Calculated properties

- DyAgCu4 in No. 216: HISS maximum atom-resolved spin moment 4.354 Bohr magnetons
- YSc3Ni4 in No. 166: r²SCAN V/N 17 Å³/atom
- RuRh4Al5 in No. 123, (110) surface, 4.2-Å-thick slab: HSE density of states N(E) averaged over approximately E_F ± 0.2 eV 0.409 states/eV per atom
- La5PAs4 in Immm, (010) surface, 6.1 Å film: r²SCAN surface energy σ 0.6 J/m²
- nickel molybdate in No. 63, (110) surface, 9.4-Å-thick slab: r²SCAN ionisation energy 5.3 eV
- LaV6Sn6 in P6/mmm: SevenNet-l3i5 (machine-learned potential) elastic constant C44 49.74 GPa, Hill-averaged Poisson ratio 0.312, longitudinal acoustic velocity (polycrystalline average) 4.975 km/s, v_t (polycrystal) 2.600 km/s, θ_D from the mean sound velocity 323.7 K
- InGa2N2As in P3m1, (11-20) surface, 3.6 Å film: optB88-vdW ionisation energy 5.4 eV
- Zn2CdIn3P3Se3 in No. 8: GGA-PBEsol average nearest-neighbor distance around Cd (CN = 4) 2.625 Å, average nearest-neighbor distance around Zn (CN = 4) 2.449 Å
- ScHf2Zn9, (100) thin film, ≈8-Å-thick layer with the outermost Zn substituted by Ag, indices in the ordered crystal's lattice basis: GGA-PBEsol electron work function 4.3 eV
- Ca3SeC3 in No. 187, (11-20) surface, 6.1-Å-thick slab: sX-LDA computed E_g (direct) 0.319 eV
- ZrTiSn in No. 139, (100) surface, 5.9-Å-thick slab: HISS density of states N(E) averaged over approximately E_F ± 0.2 eV 0.581 states/eV per atom, spin polarization near the Fermi level 28.22 %
- copper(I) phosphide in No. 185, Sn atom occupying a P lattice site, substitution level 1/6: MACE-MPA-0 (machine-learned potential) substitution energy 0.8 eV
- ZrTiS2Se2 in No. 10: HSEsol computed E_g 0.4 eV
- Au5Cu3Sn8 in No. 156: BEEF-vdW density of states N(E) averaged over approximately E_F ± 0.4 eV 0.352 states/eV per atom
- Ba2InO3Br in No. 129, (100) surface, 4.2-Å-thick slab: GGA-PBEsol ionisation energy 5.0 eV
- BaVO3Cl in No. 62, S atom occupying a Cl lattice site, substitution level 1/8: GGA-PBEsol M_tot per cell 1 Bohr magnetons
- strontium indate in No. 11: r²SCAN V/N 15 Å³/atom; vs measured: SrIn2O4 (Pnma): volume = 13.10 Å³/atom (diffraction)
- MgCd3S4 in P-4m2: GGA-PBEsol V/N 24 Å³/atom
- SrSc2TiO6 in No. 31: DD-r²SCANH computed largest gap near E_F 5.654 eV, computed electronic gap between occupied and empty levels 5.654 eV
- BaCaF2 in R-3m, (11-20) surface, 10.9 Å film: HSEsol (remark: doubtful: it includes the strain energy of another functional's geometry) surface energy σ 0.4 J/m²
- scandium(III) telluride in No. 167: B1WC computed E_g 1.2 eV
- Cd3Zn4S3Te4 in R3m, Bi substituting for Te (next to 1 Cd and 3 Zn), 1 in 12: r²SCAN+D3(BJ)-ATM (remark: doubtful) M_tot per cell 0.213 Bohr magnetons, maximum atom-resolved spin moment 0.043 Bohr magnetons
- MgZn4O5 in No. 71, (010) surface, 4.3-Å-thick slab: LDA (VWN) computed E_g 1.2 eV; vs measured: Zn0.8Mg0.2O (alloy, wurtzite, P63mc): optical gap = 3.75 eV (film, 300 K, nominal composition, Mg fraction 0.1725 by EDX, Tauc plot of absorption)
- Au5CuSn6 in No. 162, (10-10) surface, 19.3-Å-thick slab: DFT-LDA (remark: doubtful) density of states N(E) averaged over approximately E_F ± 0.2 eV 0.410 states/eV per atom
- Cs6AgAuO2 in No. 187: r²SCAN computed E_g 1.7 eV
- VNiGa in No. 107, neutral Ni vacancy, 27-atom host supercell: HSE density of states N(E) averaged over approximately E_F ± 0.4 eV 0.460 states/eV per atom
- stannite copper zinc germanium sulfide in No. 121, Cd atom occupying a Ge lattice site, substitution level 1/4: HSE computed largest gap near E_F 1.031 eV, computed electronic gap between occupied and empty levels 0.000 eV, maximum atom-resolved spin moment 0.120 Bohr magnetons; vs measured: undoped Cu2ZnGeS4 (stannite, I-42m): band gap = 2.25 eV (300 K, direct)
- In2GaP2As in No. 8: PBEsol+D3(BJ) m_e* 0.03 m_e
- V2TiO5 in No. 63, (001) surface, 9.7-Å-thick slab: GGA-PBEsol electron work function 3.9 eV
- InBP2 in No. 160, (11-20) surface, 3.6-Å-thick slab: HSE (remark: doubtful: this k-mesh is coarse for a metal) electron affinity 4.0 eV
- Mn2Ni2PdCu in No. 139: r²SCAN ΔE_f -0.2 eV per atom
- Na2ThP2 in No. 164: HSEsol computed E_g 1.9 eV